| crystal | space group | theory | remark | volume [Å³ per atom] | experiment |
|---|---|---|---|---|---|
| CuI (copper(I) iodide) | P3m1 | GFN1-xTB (tight binding) | doubtful: it relaxed to a cell whose proportions differ from the given one's by over 8% | 29.5 | CuI (F-43m): volume 29.08 Å³/atom (diffraction) |
| CsRbV$_{2}$F$_{10}$ | Pmc2$_{1}$ | PBE+U | - | 18.2 | - |